With DFT (PBE), we obtain for Ta3MoB4 [No. 25] an average volume per atom of 11.1 Å³ per atom.
Calculations on Na2RuO4 [No. 189] with DFT (r2SCAN) yield an average volume per atom of 12.9 Å³ per atom. Experiment gives Na2RuO4 (P21/c) a volume of 12.79 Å³/atom (diffraction).
Calculations on SbBO3 [Pc] with rev-vdW-DF2 yield an average volume per atom of 13.6 Å³ per atom.
Calculations on CaPd2In [Fm-3m] with DFT (PBE) yield an average volume per atom of 19.6 Å³ per atom.
With r²SCAN+U, we obtain for FeO [No. 14] an average volume per atom of 10.3 Å³ per atom. Experimentally, FeO (R-3m) has a volume of 10.05 Å³/atom (10 K, diffraction).
With r²SCAN+U, we obtain for AgVF4 [No. 14] an average volume per atom of 13.6 Å³ per atom.
With DFT (PBE), we obtain for CaSe2 [Pa-3] an average volume per atom of 28.9 Å³ per atom.
With DFT (r2SCAN), we obtain for YMnB4 [Cmmm] an average volume per atom of 9.8 Å³ per atom.
Calculations on Li10Ag2O7 [No. 119] with DFT (r2SCAN) yield an average volume per atom of 9.4 Å³ per atom.
With DFT (r2SCAN), we obtain for NiMn2FeO6 [No. 146] an average volume per atom of 9.6 Å³ per atom.
With DFT (r2SCAN), we obtain for Heusler DyPd2Pb an average volume per atom of 19.9 Å³ per atom.
With DFT (r2SCAN), we obtain for NaSrIrH6 [No. 216] an average volume per atom of 11.5 Å³ per atom.
With DFT (r2SCAN), we obtain for ordered CaMg0.5Cd1.5 [No. 194] an average volume per atom of 25.4 Å³ per atom.
Calculations on Mn3SiC [No. 63] with DFT (r2SCAN) yield an average volume per atom of 10.9 Å³ per atom.
Calculations on K4Li3As7Te7O42 [P3] with r²SCAN+rVV10 yield an average volume per atom of 13.8 Å³ per atom.
Calculations on NaTl2WF6 [No. 225] with DFT (r2SCAN) yield an average volume per atom of 15.9 Å³ per atom.
Calculations on NiMnAl2O6 [No. 148] with r²SCAN+U yield an average volume per atom of 9.0 Å³ per atom.
Calculations on KSmGeSe4 [P21] with DFT (r2SCAN) yield an average volume per atom of 29.6 Å³ per atom. In the lab, it shows a volume of 28.80 Å³/atom (298 K, diffraction).
With r²SCAN+rVV10, we obtain for KRuO3 [R-3] an average volume per atom of 14.3 Å³ per atom.
With DFT (r2SCAN), we obtain for KAg [No. 221] an average volume per atom of 33.1 Å³ per atom.
With DFT (r2SCAN), we obtain for CsInF3 [No. 225] an average volume per atom of 20.7 Å³ per atom.
With DFT (PBEsol), we obtain for NaOsO3 [P21/m] an average volume per atom of 10.8 Å³ per atom.
With DFT (r2SCAN), we obtain for MoN [No. 194] an average volume per atom of 10.1 Å³ per atom. In experiments on MoN (P63mc), the volume is 10.01 Å³/atom (diffraction).
With r²SCAN+rVV10, we obtain for CsMoCl4 [No. 63] an average volume per atom of 31.5 Å³ per atom.